First-principles data

According to N12-SX, Mn on the Nb site (3-fold site) in Nb₄Ba₅O₁₅ [P-3m1] (1 out of 4) (remark: doubtful: the cell isn't fully relaxed) has a computed widest band gap in the vicinity of the Fermi level of 2.116 eV, a computed highest occupied to lowest unoccupied eigenvalue gap of 2.116 eV, a net spin magnetic moment per cell of 2 μB and a highest spin magnetic moment among all atomic sites of 1.581 μB. In the lab, undoped Nb4Ba5O15 (layered perovskite, P-3m1) shows a band gap of 3.85 eV.
According to r2SCAN, Al₂Ga₅P₇ [R3m] has a computed widest band gap in the vicinity of the Fermi level of 1.838 eV and a computed highest occupied to lowest unoccupied eigenvalue gap of 1.838 eV.
According to MS-B86bl, a neutral vacant O site (next to 4 Cr) in CaTi2O4-type Cr₂MgO₄ (calculated in a cell of 42 atoms) (remark: not the ground state) has a computed widest band gap in the vicinity of the Fermi level of 0.851 eV and a computed highest occupied to lowest unoccupied eigenvalue gap of 0.851 eV. In the lab, Cr2MgO4 (Fd-3m) shows a band gap of 2.98 eV (nanostructure).
At the TPSSh level, Sn substituting for Ge in GeSe2 [I-42d] (1 in 10) shows a computed widest band gap in the vicinity of the Fermi level of 2.451 eV and a computed highest occupied to lowest unoccupied eigenvalue gap of 2.451 eV. In the lab, undoped GeSe2 (amorphous, glass) shows an optical gap of 2.24 eV (approximate).
At the HSE06 level, ZnReF6 [R-3] shows a computed widest band gap in the vicinity of the Fermi level of 3.914 eV, a computed highest occupied to lowest unoccupied eigenvalue gap of 3.914 eV and a highest spin magnetic moment among all atomic sites of 1.827 μB.
According to r2SCAN+rVV10, a neutral F interstitial in FrTl2F7 [Cmmm] (30-atom cell) has a computed widest band gap in the vicinity of the Fermi level of 1.678 eV and a computed highest occupied to lowest unoccupied eigenvalue gap of 0.855 eV.
According to r2SCAN, Zn on the Al site (site 1 of 2) in ordered Sc₀.₆₂₅Al₀.₃₇₅N [P2/m] (1 out of 6) has a computed widest band gap in the vicinity of the Fermi level of 0.928 eV and a computed highest occupied to lowest unoccupied eigenvalue gap of 0.000 eV.
According to LC-ωPBE, Ni substituting for Mn in LaMnO3 [Pnma] (1 in 8) (remark: doubtful: the cell isn't fully relaxed) has a computed widest band gap in the vicinity of the Fermi level of 6.424 eV, a computed highest occupied to lowest unoccupied eigenvalue gap of 6.424 eV, a net spin magnetic moment per cell of 29 μB and a highest spin magnetic moment among all atomic sites of 4.301 μB. Measurements on undoped LaMnO3 (perovskite, Pnma) find a band gap of 1.1 eV (optical measurements).
At the DSH level, a neutral Si-on-Au antisite in BaAu2SiSe4 [I222] (32-atom cell) (remark: doubtful) shows a computed widest band gap in the vicinity of the Fermi level of 1.044 eV.
At the LDA level, Bi substituting for S (site 2 of 3) in Pb6S5Te [P-3m1] (1 in 15) (remark: doubtful: the moment doesn't fit the electron count, so bands are partly filled on this k-mesh) shows a computed widest band gap in the vicinity of the Fermi level of 0.352 eV and a computed highest occupied to lowest unoccupied eigenvalue gap of 0.000 eV.
At the GW (G0W0@r2SCAN) level, a neutral As antisite on the Sb site in Al₃InAs₃Sb [P3m1] (calculated in a cell of 32 atoms) shows a computed widest band gap in the vicinity of the Fermi level of 1.424 eV and a computed highest occupied to lowest unoccupied eigenvalue gap of 1.424 eV.
According to HSE06, Pd₂ZrO₆ [P-31m] has a computed widest band gap in the vicinity of the Fermi level of 2.892 eV and a computed highest occupied to lowest unoccupied eigenvalue gap of 2.892 eV.
According to r2SCAN0, As on the P site (site 2 of 5) in SbP₅ [Cm] (1 out of 30) (remark: doubtful) has a computed widest band gap in the vicinity of the Fermi level of 0.533 eV and a computed highest occupied to lowest unoccupied eigenvalue gap of 0.533 eV.
According to PBEsol, a neutral native Cl interstitial in BiCdS₂Cl [C2/m] (calculated in a cell of 30 atoms) has a computed widest band gap in the vicinity of the Fermi level of 1.073 eV and a computed highest occupied to lowest unoccupied eigenvalue gap of 0.000 eV.
According to HSE06, Rb on the Ba site in AgBaAsTe₃ [P2₁/m] (1 out of 4) has a computed widest band gap in the vicinity of the Fermi level of 0.556 eV and a computed highest occupied to lowest unoccupied eigenvalue gap of 0.000 eV.
At the HSE06 level, Au on the Mg site in Zn₅MgSeTe₅ [P3m1] (1 out of 4) shows a computed widest band gap in the vicinity of the Fermi level of 2.071 eV and a computed highest occupied to lowest unoccupied eigenvalue gap of 0.000 eV.
At the TM level, Al₂BAs₃ [Imm2] shows a computed widest band gap in the vicinity of the Fermi level of 0.803 eV and a computed highest occupied to lowest unoccupied eigenvalue gap of 0.803 eV.
According to DD-r2SCANH, vanadium on the Zr site (next to 6 S) in Zr₃S₄Se₂ [P-3m1] (8.33% V-doped) has a computed widest band gap in the vicinity of the Fermi level of 0.684 eV, a net spin magnetic moment per cell of 1 μB and a highest spin magnetic moment among all atomic sites of 1.478 μB.
At the r2SCAN level, Cu2HgSiSTe3 [Cm] shows a computed widest band gap in the vicinity of the Fermi level of 0.238 eV and a computed highest occupied to lowest unoccupied eigenvalue gap of 0.238 eV.
At the r2SCAN level, Rb substituting for Ba (site 2 of 2) in Ba2Bi2O7 [Imma] (1 in 8) shows a computed widest band gap in the vicinity of the Fermi level of 0.648 eV and a computed highest occupied to lowest unoccupied eigenvalue gap of 0.000 eV.
According to PBEsol, Sn substituting for P (next to 4 Al) in In2Al3P3As2 [Cm] (11.1% Sn) has a computed widest band gap in the vicinity of the Fermi level of 0.932 eV and a computed highest occupied to lowest unoccupied eigenvalue gap of 0.000 eV.
According to r2SCAN+D3(BJ)-ATM, Si on the C site in Sc₂CF₂ [P-3m1] (8.33% Si-doped) has a computed widest band gap in the vicinity of the Fermi level of 0.850 eV and a computed highest occupied to lowest unoccupied eigenvalue gap of 0.850 eV.
According to PBEsol+D3(BJ), LuLaO₃ [R-3] has a computed widest band gap in the vicinity of the Fermi level of 3.741 eV and a computed highest occupied to lowest unoccupied eigenvalue gap of 3.741 eV. As measured, LuLaO3 (Pnma) has an optical gap of 5.6 eV (at an unstated temperature, on a single crystal).
According to HSE06+D3(BJ), CdI2-type HfSe₂ has a computed widest band gap in the vicinity of the Fermi level of 1.170 eV and a computed highest occupied to lowest unoccupied eigenvalue gap of 1.170 eV. Measurements on it find a band gap of 1.13 eV (1T octahedral layered).